Simulation summary

Al_Zn (site 1 of 2) in monoclinic Zn₂CdMgO₄ (Pm, monoclinic) (1-in-8 replacement) was studied in PBE, where its calculated largest energy gap near the Fermi level equals 0.909 eV and its calculated gap between the highest occupied and lowest unoccupied levels equals 0.000 eV.
CdZnTe2 (P3m1) was studied in HSE06, where its calculated largest energy gap near the Fermi level equals 1.727 eV and its calculated gap between the highest occupied and lowest unoccupied levels equals 1.727 eV.
In3AlO6 (R3) was studied in LDA, where its calculated largest energy gap near the Fermi level equals 1.485 eV and its calculated gap between the highest occupied and lowest unoccupied levels equals 1.485 eV.
Cu_Ga× in trigonal AlGaCu₂O₄ (P3̄m1, trigonal) (-1.2% biaxial strain in the (0001) plane, 32-atom supercell) was studied in B3LYP, where its calculated largest energy gap near the Fermi level equals 1.693 eV, its calculated gap between the highest occupied and lowest unoccupied levels equals 0.981 eV, its net magnetic moment of the simulation cell (spin only) equals 2 Bohr magnetons and its largest local spin magnetic moment μ_spin equals 0.918 Bohr magnetons. Experimentally, undoped CuAl0.5Ga0.5O2 (alloy, R-3m) has a band gap of 2.84 eV (optical absorption).
Within r2SCAN, V_O× (site 2 of 4) in monoclinic SnSiO₄ (Pc, monoclinic) (24-atom supercell) is found to have a calculated largest energy gap near the Fermi level of 2.749 eV and a calculated gap between the highest occupied and lowest unoccupied levels of 2.749 eV.
Cl_O (site 1 of 4) in trigonal Zn₃MgO₄ (P3m1, trigonal) (1-in-16 replacement) was studied in PBEsol, where its calculated largest energy gap near the Fermi level equals 1.019 eV and its calculated gap between the highest occupied and lowest unoccupied levels equals 0.000 eV. Experiment gives Zn3MgO4 (alloy, P63mc) a band gap of 3.83 eV (film, optical absorption).
Within HSE06@PBE, trigonal YGa₃N₄ (P3m1, trigonal) is found to have a calculated largest energy gap near the Fermi level of 2.744 eV and a calculated gap between the highest occupied and lowest unoccupied levels of 2.744 eV.
Within PBE, rhombohedral zinc sulfide (R3m, rhombohedral) is found to have a calculated largest energy gap near the Fermi level of 2.048 eV and a calculated gap between the highest occupied and lowest unoccupied levels of 2.048 eV. In experiments on ZnS (F-43m), the band gap is 3.7 eV (295 K, optical transmission).
Sb_Ge in monoclinic SiGeN₂O (P2₁, monoclinic) (1-in-6 replacement) was studied in PBE, where its calculated largest energy gap near the Fermi level equals 1.465 eV and its calculated gap between the highest occupied and lowest unoccupied levels equals 0.320 eV.
F substituting for O (site 3 of 3) in Al4CO4 (Cmc21) (1 in 16) was studied in LDA, where its calculated largest energy gap near the Fermi level equals 3.475 eV and its calculated gap between the highest occupied and lowest unoccupied levels equals 0.000 eV.
S_As (next to 3 Al and 1 In) in monoclinic Al₂In₃P₂As₃ (Cm, monoclinic) (x_S = 16.7%) was studied in MS2, where its calculated largest energy gap near the Fermi level equals 1.031 eV and its calculated gap between the highest occupied and lowest unoccupied levels equals 0.000 eV.
Within B3LYP+D3(BJ)-ATM, Sc3InN4 (Pm-3m) is found to have a calculated largest energy gap near the Fermi level of 1.759 eV and a calculated gap between the highest occupied and lowest unoccupied levels of 1.759 eV.
V_Te× (next to 1 Cd, 2 Mg and 1 Zn) in monoclinic ZnCdMg₂Te₄ (Cm, monoclinic) (32-atom supercell) was studied in WC, where its calculated largest energy gap near the Fermi level equals 1.456 eV and its calculated gap between the highest occupied and lowest unoccupied levels equals 1.456 eV.
Sn_S× (site 3 of 3) in trigonal SnHf₂S₆ (P3̄m1, trigonal) (36-atom supercell) was studied in HSE06 (remark: doubtful: the moment doesn't fit the electron count, so bands are partly filled on this k-mesh), where its calculated largest energy gap near the Fermi level equals 0.874 eV, its calculated gap between the highest occupied and lowest unoccupied levels equals 0.000 eV, its net magnetic moment of the simulation cell (spin only) equals 1.005 Bohr magnetons and its largest local spin magnetic moment μ_spin equals 0.414 Bohr magnetons.
Within r2SCAN+rVV10, V_Sb× (site 2 of 3) in trigonal GeBiSb₃Te₇ (P3m1, trigonal) (36-atom supercell) (remark: doubtful: the moment doesn't fit the electron count, so bands are partly filled on this k-mesh) is found to have a calculated largest energy gap near the Fermi level of 0.522 eV and a calculated gap between the highest occupied and lowest unoccupied levels of 0.000 eV.
Within HSEsol, tetragonal Mn₂Li₄Na₈BrCl₁₅ (P4̄m2, tetragonal) is found to have a calculated largest energy gap near the Fermi level of 5.147 eV, a calculated gap between the highest occupied and lowest unoccupied levels of 5.147 eV and a largest local spin magnetic moment μ_spin of 4.498 Bohr magnetons.
β-silicon nitride was studied in SCAN, where its calculated largest energy gap near the Fermi level equals 4.955 eV and its calculated gap between the highest occupied and lowest unoccupied levels equals 4.955 eV. Measurements on Si3N4 (amorphous) find a band gap of 5.0 eV (298 K).
V_Te× (next to 4 Ca and 2 Pb) in tetragonal PbCaTe₂ (P4/mmm, tetragonal) (32-atom supercell) was studied in HSE06 (remark: doubtful), where its calculated largest energy gap near the Fermi level equals 0.800 eV.
Within optB88-vdW, trigonal MoWS₃Se (P3m1, trigonal) is found to have a calculated largest energy gap near the Fermi level of 0.587 eV and a calculated gap between the highest occupied and lowest unoccupied levels of 0.587 eV.
Within RPBE, a neutral Se vacancy in Zn2SSe (R3m) (28-atom cell) is found to have a calculated largest energy gap near the Fermi level of 2.293 eV and a calculated gap between the highest occupied and lowest unoccupied levels of 2.293 eV.
trigonal Ga₄TeSe₃ (P3m1, trigonal) was studied in HSE06@PBE, where its calculated largest energy gap near the Fermi level equals 1.096 eV and its calculated gap between the highest occupied and lowest unoccupied levels equals 1.096 eV.
Within PBE, a two-dimensional (2D) nanosheet of gallium selenide is found to have a calculated largest energy gap near the Fermi level of 1.820 eV and a calculated gap between the highest occupied and lowest unoccupied levels of 1.820 eV.
As_P× (next to 3 Al and 1 In) in trigonal Al₂InP₂As (P3m1, trigonal) (24-atom supercell) was studied in PBEsol, where its calculated largest energy gap near the Fermi level equals 0.599 eV and its calculated gap between the highest occupied and lowest unoccupied levels equals 0.599 eV.
Within rSCAN, monoclinic TiSc₂SiO₇ (Cm, monoclinic) is found to have a calculated largest energy gap near the Fermi level of 4.422 eV and a calculated gap between the highest occupied and lowest unoccupied levels of 4.422 eV.